Calculated properties

crystal, space group, case, method, remark, result, observed
Na1 Sb1 Se1 Te1, "P3m1, no. 156", -, AM05, -, conduction-band effective mass 0.15 m₀, -
Au6 In1 Sn1, "P4/mmm, no. 123", -, revPBE, -, mean density of states in a window of roughly ±0.2 eV centred on EF 0.332 states/eV per atom, -
sodium bismuthate, "R3c, no. 161", -, PBEsol, -, arithmetic mean of the Voigt and Reuss shear moduli 57.57 GPa; VRH Young's modulus 144.8 GPa; elastic tensor component C11 181.0 GPa; elastic tensor component C12 61.02 GPa; elastic tensor component C13 67.67 GPa, -
Zr2SnPtS8, -, sheet, HSE06, -, conduction band minimum below the vacuum level 5.27 eV, -
Al2 Pd3, "Fmmm, no. 69", -, rVV10, -, calculated bandgap energy 0.00 eV, -
Ba2 O6 Sn1 Zr1, "P4/mmm, no. 123", -, WC, -, conduction-band effective mass 0.40 m₀, -
Cr1 O15 Sr5 Ti4, "Cmmm, no. 65", -, PBE+U, -, average volume per atom 12.2 Å³ per atom, -
2H-silicon carbide, -, wurtzite-type initial configuration, PBE+D3, doubtful: it includes the strain energy of another functional's geometry, ΔEf -0.28 eV per atom, SiC (phase not stated): formation enthalpy = -0.325 eV/atom (298 K)
Al2 N1 P1, "P-3m1, no. 164", -, r2SCAN, -, mean density of states in a window of roughly ±0.2 eV centred on EF 0.275 states/eV per atom; average Fermi velocity 10.45 10⁵ m/s, -
Co1 Ni2 Ru1 Si8, "Cm, no. 8", -, SevenNet-0 (machine-learned potential), -, arithmetic mean of the Voigt and Reuss shear moduli 13.12 GPa; VRH Young's modulus 38.22 GPa; VRH Poisson's ratio 0.457; polycrystalline longitudinal sound velocity 5.703 km/s; transverse sound velocity vt of the polycrystalline aggregate 1.607 km/s; Debye temperature from elastic wave velocities 228.2 K, -
SbB5N6, R32, on the lattice of AlB5N6, GFN1-xTB (tight binding), -, mean density of states in a window of roughly ±0.4 eV centred on EF 0.425 states/eV per atom, -
nickel, "I4/mmm, no. 139", -, PET-OMat-S (machine-learned potential), -, average volume per atom 10.9 Å³ per atom, "Ni (Fm-3m): volume = 10.94 Å³/atom (293 K, diffraction)"
ordered Ge0.875Si0.125, "P3m1, no. 156", "(0001) biaxial strain, ε = +1%", GFN1-xTB (tight binding), -, E_strain 2.097 meV atom⁻¹; average in-plane stress (σxx + σyy)/2 (tensile > 0) 1.368 GPa, -
HfSi3O8, P3, -, SevenNet-0 (machine-learned potential), -, ΔEf -2.95 eV per atom, -
Cr1 Fe1 Zr1, "Amm2, no. 38", -, PBE, -, average volume per atom 14.6 Å³ per atom, -
W1 Zr1, "Cmmm, no. 65", -, MACE-MPA-0 (machine-learned potential), -, average volume per atom 18.8 Å³ per atom, -
HfSSe, P3m1, +4.5% shear strain between [1-100] and [0001], PBE+D3(BJ), without LO-TO splitting, maximum zone-center phonon frequency (no LO-TO splitting) 305 cm-1, -
Hf2 Pd1, "I4/mmm, no. 139", -, MACE-MPA-0 (machine-learned potential), -, average volume per atom 19.5 Å³ per atom, volume = 19.48 Å³/atom (diffraction)
Lu1 N8 O6 Si6 Y3, "Cm, no. 8", -, PBE, doubtful: it includes the strain energy of another functional's geometry, ΔEf -2.00 eV per atom, -
beryllium, "P6_3/mmc, no. 194", -, r2SCAN, without LO-TO splitting, maximum zone-center phonon frequency (no LO-TO splitting) 714 cm-1, -
Ga1 Ge1 O7 Sc1 Si1, "P1, no. 1", -, HSE06, -, calculated bandgap energy 5.82 eV, -
orthorhombic copper germanium selenide, "Imm2, no. 44", "(001) in-plane biaxial strain of +1%, no out-of-plane cell relaxation", PBEsol, doubtful, average in-plane stress (σxx + σyy)/2 (tensile > 0) 1.404 GPa, -
Al1 As6 In6 P1, "Cm, no. 8", "(010) biaxial strain, ε = +2%", r2SCAN, -, E_strain 8.208 meV atom⁻¹; average in-plane stress (σxx + σyy)/2 (tensile > 0) 2.382 GPa, -
As3 Ga2 In1, "P3m1, no. 156", "(10-10) biaxial strain, ε = -0.8%", PBEsol, -, average volume per atom 24.3 Å³ per atom, -
TiVO4, I-4m2, +2.25% shear strain between [110] and [001], PBE, -, net spin moment 0.17 μ_B/atom, -
B2 TiAu, Pm-3m, -, LDA, doubtful, ΔEf -0.38 eV per atom, -
Cd3 Mg1 S2 Se2, "Amm2, no. 38", "(010) biaxial strain, ε = +1.2%", SevenNet-0 (machine-learned potential), -, average volume per atom 27.6 Å³ per atom, -
B4 Ca1 Li8 O12 Sr1, "P2/m, no. 10", shear strain of +4.5% between the [001] and [010] directions, PBE, -, conduction-band effective mass 0.61 m₀, -
Al1 La1 Si1, "I4_1md, no. 109", lattice fixed to that of LaAlGe, optB88-vdW, doubtful, mean density of states in a window of roughly ±0.2 eV centred on EF 0.240 states/eV per atom, -
IrPtNi2Si4, Pm, -1% uniaxial strain along [001], PBEsol, -, average volume per atom 13.2 Å³ per atom, -
VSnS2Se2, -, sheet, PBE, doubtful, net spin moment 0.13 μ_B/atom, -
Al2 Ga1 N4 Sc1, "Pm, no. 6", "(010) biaxial strain, ε = +4.5%", PBEsol, -, E_strain 48.67 meV atom⁻¹; average in-plane stress (σxx + σyy)/2 (tensile > 0) 14.59 GPa, -